First-principles data

tetragonal Gd₂BiO₂ in I4/mmm, #139, (001) plane strained biaxially by -1%
functional: PBEsol
unit cell dimension a: 3.832 Å
lattice parameter c: 13.58 Å
ρ_calc: 9.248 g/cc
mean nearest-neighbor separation: 2.492 Å
shortest O nearest-neighbour distance: 2.235 Å
maximum first-shell bond length around oxygen: 2.235 Å
expt.: unstrained Gd2BiO2 (I4/mmm): a = 3.918 Å (powder)

monoclinic elemental selenium in C2/c, #15, (001) plane strained biaxially by +0.5%
functional: rev-vdW-DF2
conduction-band effective mass: 0.65 mₑ

tetragonal Rb₂ZnSnTe₄ in I4̄2m, #121
functional: PBEsol
volume: 33.9 Å³ per atom

tetragonal IrCoAl₂ in P4/mmm, #123, (001) plane strained biaxially by +1%
functional: SCAN
near-Fermi-level density of states (DOS, window half-width ≈ 0.2 eV): 0.213 states/eV per atom
avg. Fermi velocity v_F: 6.477 10⁵ m/s
spin polarization near the Fermi level: 28.86 %
largest local spin magnetic moment μ_spin: 0.653 μ_B

PrCuAl3 in I4mm
functional: PBEsol+SOC
near-Fermi-level density of states (DOS, window half-width ≈ 0.2 eV): 2.029 states/eV per atom
largest local spin magnetic moment μ_spin: 1.858 μ_B
largest magnitude of the atomic orbital moment μ_L: 1.957 μ_B

Fe3Si in Fm-3m, -1.5% uniaxial strain along [111]
functional: PBEsol
near-Fermi-level density of states (DOS, window half-width ≈ 0.2 eV): 0.929 states/eV per atom
avg. Fermi velocity v_F: 1.984 10⁵ m/s
spin polarization near the Fermi level: 17.90 %
largest local spin magnetic moment μ_spin: 2.465 μ_B
uniaxial stress (+ tensile, − compressive): -6.419 GPa
expt.: unstrained Fe3Si (Fm-3m): ordered moment 1.2 μB (for Fe)

tetragonal Cu₅S₄Te in I4̄, #82
functional: PBEsol
volume: 18.1 Å³ per atom

tetragonal CsAgCdS₂ in I4̄m2, #119
functional: HSE06
calculated E_g (direct): 2.048 eV
median energy of optical transitions: 7.085 eV
expt.: CsAgCdS2 (alloy, I4/mmm): band gap 2.42 eV (diffuse reflectance)